monoclinic TlMoF4 [C2, no. 5] by a learned potential, on a structure that the potential relaxed and DFT didn't -> volume by a learned potential, on a structure that it relaxed and DFT didn't 17.82 Å³ per atom, formation energy by a learned potential, on a structure that it relaxed and DFT didn't -2.156 eV per atom, energy above rivals by a learned potential, on a structure that it relaxed and DFT didn't 55 meV per atom
orthorhombic Na3PO4 [Cmcm, no. 63] by a learned potential, on a structure that the potential relaxed and DFT didn't -> volume by a learned potential, on a structure that it relaxed and DFT didn't 12.18 Å³ per atom, formation energy by a learned potential, on a structure that it relaxed and DFT didn't -2.428 eV per atom, energy above rivals by a learned potential, on a structure that it relaxed and DFT didn't 51 meV per atom; vs measured: Na3PO4 (P-421c): formation enthalpy = -1917.4 kJ/mol (298 K)
tetragonal Na4VO4 [I-4, no. 82] by a learned potential, on a structure that the potential relaxed and DFT didn't -> volume by a learned potential, on a structure that it relaxed and DFT didn't 17.95 Å³ per atom, formation energy by a learned potential, on a structure that it relaxed and DFT didn't -1.898 eV per atom, energy above rivals by a learned potential, on a structure that it relaxed and DFT didn't 165 meV per atom
orthorhombic SbBO4 [Pmn21, no. 31] by a learned potential, on a structure that the potential relaxed and DFT didn't -> volume by a learned potential, on a structure that it relaxed and DFT didn't 9.08 Å³ per atom, formation energy by a learned potential, on a structure that it relaxed and DFT didn't -1.865 eV per atom, energy above rivals by a learned potential, on a structure that it relaxed and DFT didn't 137 meV per atom
Mg5Mn2N8 [P-4] by a learned potential, on a structure that the potential relaxed and DFT didn't -> volume by a learned potential, on a structure that it relaxed and DFT didn't 12.81 Å³ per atom, formation energy by a learned potential, on a structure that it relaxed and DFT didn't -0.227 eV per atom, energy above rivals by a learned potential, on a structure that it relaxed and DFT didn't 436 meV per atom
rhombohedral Mg2Ni3Bi3 [R-3m, no. 166] by a learned potential, on a structure that the potential relaxed and DFT didn't -> volume by a learned potential, on a structure that it relaxed and DFT didn't 19.40 Å³ per atom, formation energy by a learned potential, on a structure that it relaxed and DFT didn't -0.124 eV per atom, energy above rivals by a learned potential, on a structure that it relaxed and DFT didn't 58 meV per atom
monoclinic Lu3CrO6 [P21/c, no. 14] by a learned potential, on a structure that the potential relaxed and DFT didn't -> volume by a learned potential, on a structure that it relaxed and DFT didn't 11.73 Å³ per atom, formation energy by a learned potential, on a structure that it relaxed and DFT didn't -3.520 eV per atom, energy above rivals by a learned potential, on a structure that it relaxed and DFT didn't 86 meV per atom
monoclinic Na3SiBO5 [P21, no. 4] by a learned potential, on a structure that the potential relaxed and DFT didn't -> volume by a learned potential, on a structure that it relaxed and DFT didn't 10.79 Å³ per atom, formation energy by a learned potential, on a structure that it relaxed and DFT didn't -2.528 eV per atom, energy above rivals by a learned potential, on a structure that it relaxed and DFT didn't 98 meV per atom
YPb [Cmcm] by a learned potential, on a structure that the potential relaxed and DFT didn't -> volume by a learned potential, on a structure that it relaxed and DFT didn't 27.98 Å³ per atom, formation energy by a learned potential, on a structure that it relaxed and DFT didn't -0.660 eV per atom, energy above rivals by a learned potential, on a structure that it relaxed and DFT didn't 20 meV per atom
tetragonal CuFe4AsS3 [P4mm, no. 99] by a learned potential, on a structure that the potential relaxed and DFT didn't -> volume by a learned potential, on a structure that it relaxed and DFT didn't 16.40 Å³ per atom, formation energy by a learned potential, on a structure that it relaxed and DFT didn't -0.261 eV per atom, energy above rivals by a learned potential, on a structure that it relaxed and DFT didn't 114 meV per atom
orthorhombic MgNb2N4 [Cmcm, no. 63] by a learned potential, on a structure that the potential relaxed and DFT didn't -> volume by a learned potential, on a structure that it relaxed and DFT didn't 10.98 Å³ per atom, formation energy by a learned potential, on a structure that it relaxed and DFT didn't -0.909 eV per atom, energy above rivals by a learned potential, on a structure that it relaxed and DFT didn't 137 meV per atom
monoclinic KAgO2 [C2/m, no. 12] by a learned potential, on a structure that the potential relaxed and DFT didn't -> volume by a learned potential, on a structure that it relaxed and DFT didn't 15.72 Å³ per atom, formation energy by a learned potential, on a structure that it relaxed and DFT didn't -0.716 eV per atom, energy above rivals by a learned potential, on a structure that it relaxed and DFT didn't 9 meV per atom
orthorhombic BeCr2S4 [Pnma, no. 62] by a learned potential, on a structure that the potential relaxed and DFT didn't -> volume by a learned potential, on a structure that it relaxed and DFT didn't 16.20 Å³ per atom, formation energy by a learned potential, on a structure that it relaxed and DFT didn't -1.004 eV per atom, energy above rivals by a learned potential, on a structure that it relaxed and DFT didn't 15 meV per atom
orthorhombic Li2GeO3 [Immm, no. 71] by a learned potential, on a structure that the potential relaxed and DFT didn't -> volume by a learned potential, on a structure that it relaxed and DFT didn't 7.96 Å³ per atom, formation energy by a learned potential, on a structure that it relaxed and DFT didn't -2.205 eV per atom, energy above rivals by a learned potential, on a structure that it relaxed and DFT didn't 72 meV per atom; vs measured: Li2GeO3 (Cmc21): volume = 10.66 Å³/atom (diffraction)
cubic LaPd3Ge [Pm-3m, no. 221] by a learned potential, on a structure that the potential relaxed and DFT didn't -> volume by a learned potential, on a structure that it relaxed and DFT didn't 20.52 Å³ per atom, formation energy by a learned potential, on a structure that it relaxed and DFT didn't -0.566 eV per atom, energy above rivals by a learned potential, on a structure that it relaxed and DFT didn't 308 meV per atom
La2BeO4 [C2/m] by a learned potential, on a structure that the potential relaxed and DFT didn't -> volume by a learned potential, on a structure that it relaxed and DFT didn't 12.83 Å³ per atom, formation energy by a learned potential, on a structure that it relaxed and DFT didn't -3.487 eV per atom, energy above rivals by a learned potential, on a structure that it relaxed and DFT didn't 90 meV per atom
Ba6Co7O20 [P-3m1] by a learned potential, on a structure that the potential relaxed and DFT didn't -> volume by a learned potential, on a structure that it relaxed and DFT didn't 13.77 Å³ per atom, formation energy by a learned potential, on a structure that it relaxed and DFT didn't -1.836 eV per atom, energy above rivals by a learned potential, on a structure that it relaxed and DFT didn't 126 meV per atom
hexagonal Mn5CuSb3 [P63/mcm, no. 193] by a learned potential, on a structure that the potential relaxed and DFT didn't -> volume by a learned potential, on a structure that it relaxed and DFT didn't 16.93 Å³ per atom, formation energy by a learned potential, on a structure that it relaxed and DFT didn't 0.035 eV per atom, energy above rivals by a learned potential, on a structure that it relaxed and DFT didn't 141 meV per atom
monoclinic Na6Ge2O7 [C2, no. 5] by a learned potential, on a structure that the potential relaxed and DFT didn't -> volume by a learned potential, on a structure that it relaxed and DFT didn't 13.47 Å³ per atom, formation energy by a learned potential, on a structure that it relaxed and DFT didn't -1.989 eV per atom, energy above rivals by a learned potential, on a structure that it relaxed and DFT didn't 29 meV per atom
orthorhombic Sr3N2 [Immm, no. 71] by a learned potential, on a structure that the potential relaxed and DFT didn't -> volume by a learned potential, on a structure that it relaxed and DFT didn't 24.22 Å³ per atom, formation energy by a learned potential, on a structure that it relaxed and DFT didn't -0.523 eV per atom, energy above rivals by a learned potential, on a structure that it relaxed and DFT didn't 78 meV per atom; vs measured: Sr3N2 (phase not stated): formation enthalpy = -391 kJ/mol (298 K)
monoclinic NaHSi3O7 [Cc, no. 9] by a learned potential, on a structure that the potential relaxed and DFT didn't -> volume by a learned potential, on a structure that it relaxed and DFT didn't 13.17 Å³ per atom, formation energy by a learned potential, on a structure that it relaxed and DFT didn't -2.781 eV per atom, energy above rivals by a learned potential, on a structure that it relaxed and DFT didn't 31 meV per atom
triclinic Li4SbO5 [P-1, no. 2] by a learned potential, on a structure that the potential relaxed and DFT didn't -> volume by a learned potential, on a structure that it relaxed and DFT didn't 9.31 Å³ per atom, formation energy by a learned potential, on a structure that it relaxed and DFT didn't -1.957 eV per atom, energy above rivals by a learned potential, on a structure that it relaxed and DFT didn't 74 meV per atom
hexagonal Rb5Tb2Te3 [P-6m2, no. 187] by a learned potential, on a structure that the potential relaxed and DFT didn't -> volume by a learned potential, on a structure that it relaxed and DFT didn't 50.67 Å³ per atom, formation energy by a learned potential, on a structure that it relaxed and DFT didn't -0.912 eV per atom, energy above rivals by a learned potential, on a structure that it relaxed and DFT didn't 112 meV per atom
tetragonal CsNi2Te2 [I4/mmm, no. 139] by a learned potential, on a structure that the potential relaxed and DFT didn't -> volume by a learned potential, on a structure that it relaxed and DFT didn't 26.03 Å³ per atom, formation energy by a learned potential, on a structure that it relaxed and DFT didn't -0.514 eV per atom, energy above rivals by a learned potential, on a structure that it relaxed and DFT didn't 33 meV per atom
Sr7Mn5Re6O32 [R3] by a learned potential, on a structure that the potential relaxed and DFT didn't -> volume by a learned potential, on a structure that it relaxed and DFT didn't 13.71 Å³ per atom, formation energy by a learned potential, on a structure that it relaxed and DFT didn't -2.264 eV per atom, energy above rivals by a learned potential, on a structure that it relaxed and DFT didn't 37 meV per atom
hexagonal IrTa3S6 [P6322, no. 182] by a learned potential, on a structure that the potential relaxed and DFT didn't -> volume by a learned potential, on a structure that it relaxed and DFT didn't 17.61 Å³ per atom, formation energy by a learned potential, on a structure that it relaxed and DFT didn't -0.903 eV per atom, energy above rivals by a learned potential, on a structure that it relaxed and DFT didn't 202 meV per atom
orthorhombic Li3CrN3 [Cmc21, no. 36] by a learned potential, on a structure that the potential relaxed and DFT didn't -> volume by a learned potential, on a structure that it relaxed and DFT didn't 10.27 Å³ per atom, formation energy by a learned potential, on a structure that it relaxed and DFT didn't -0.530 eV per atom, energy above rivals by a learned potential, on a structure that it relaxed and DFT didn't 88 meV per atom
orthorhombic KMn5O10 [Pnnm, no. 58] by a learned potential, on a structure that the potential relaxed and DFT didn't -> volume by a learned potential, on a structure that it relaxed and DFT didn't 11.64 Å³ per atom, formation energy by a learned potential, on a structure that it relaxed and DFT didn't -1.872 eV per atom, energy above rivals by a learned potential, on a structure that it relaxed and DFT didn't 73 meV per atom
orthorhombic VCo6Au [Amm2, no. 38] by a learned potential, on a structure that the potential relaxed and DFT didn't -> volume by a learned potential, on a structure that it relaxed and DFT didn't 11.80 Å³ per atom, formation energy by a learned potential, on a structure that it relaxed and DFT didn't 0.037 eV per atom, energy above rivals by a learned potential, on a structure that it relaxed and DFT didn't 100 meV per atom
rhombohedral FeMoS3O12 [R-3, no. 148] by a learned potential, on a structure that the potential relaxed and DFT didn't -> volume by a learned potential, on a structure that it relaxed and DFT didn't 13.07 Å³ per atom, formation energy by a learned potential, on a structure that it relaxed and DFT didn't -1.594 eV per atom, energy above rivals by a learned potential, on a structure that it relaxed and DFT didn't 6 meV per atom
tetragonal BaFeP [P4/nmm, no. 129] by a learned potential, on a structure that the potential relaxed and DFT didn't -> volume by a learned potential, on a structure that it relaxed and DFT didn't 24.17 Å³ per atom, formation energy by a learned potential, on a structure that it relaxed and DFT didn't -0.750 eV per atom, energy above rivals by a learned potential, on a structure that it relaxed and DFT didn't 97 meV per atom
hexagonal CaMnSi [P63/mmc, no. 194] by a learned potential, on a structure that the potential relaxed and DFT didn't -> volume by a learned potential, on a structure that it relaxed and DFT didn't 21.68 Å³ per atom, formation energy by a learned potential, on a structure that it relaxed and DFT didn't -0.229 eV per atom, energy above rivals by a learned potential, on a structure that it relaxed and DFT didn't 170 meV per atom; vs measured: CaMnSi (P4/nmm): volume = 20.81 Å³/atom (diffraction)